{"compound": "NiBr2", "space_group": "P-3m1", "system": "started as C2/m", "method": "DFT-r2SCAN", "maximum site-projected spin moment [μ_B]": 1.503, "measured": "NiBr2 (R-3m): ordered moment 2 μB (for Ni)"}
{"compound": "LaRhSi3", "space_group": "I4mm", "system": "+3.6% shear strain between [100] and [001]", "method": "DFT-PBEsol", "remark": "without LO-TO splitting", "top zone-centre optical mode [1/cm]": 371}
{"compound": "CrO3 (chromium(VI) oxide)", "space_group": "Ama2", "system": "under biaxial strain of -3.6% in the (001) plane", "method": "r²SCAN+rVV10", "remark": "doubtful: the k-points may have missed a band edge, or a crossing of bands", "conduction-band effective mass [m0]": 6.88}
{"compound": "Cu2PbSnTe4", "space_group": "I-4", "method": "DFT-PBEsol", "lattice constant a [Å]": 6.376, "unit cell dimension c [Å]": 12.54, "D_calc [g/cm³]": 6.277, "average nearest-neighbor distance ⟨dNN⟩ [Å]": 2.652}
{"compound": "CsCl-type RuV", "system": "under biaxial strain of -1% in the (001) plane", "method": "DFT-PBE", "volume per atom [A^3/atom]": 13.5, "measured": "unstrained RuV (Pm-3m): volume 13.37 Å³/atom (diffraction)"}
{"compound": "Ge (germanium)", "system": "2D slab", "method": "DFT-PBEsol", "mean density of states in a window of roughly ±0.2 eV centred on EF [states/eV per atom]": 0.138, "mean 2D Young's modulus [N/m]": 55.32}
{"compound": "Ge2Ni2Y", "space_group": "I4/mmm", "method": "DFT-PBEsol", "D_calc [g/cm³]": 7.475, "average nearest-neighbor distance ⟨dNN⟩ [Å]": 2.481, "lattice constant a [Å]": 4.012, "unit cell dimension c [Å]": 9.703, "average of the 18 shortest interatomic distances from the Y site [Å]": 3.177, "measured": "a = 4.043, c = 9.763 Å (CeAl2Ga2 type)"}
{"compound": "paraelectric LN", "space_group": "R-3c", "system": "under biaxial strain of -3% in the (0001) plane", "method": "HSE06@PBE", "computed direct band gap [eV]": 4.806, "measured": "unstrained LiNbO3 (R3c): smallest direct gap 4.0 eV (single crystal, 298 K, direct transition)"}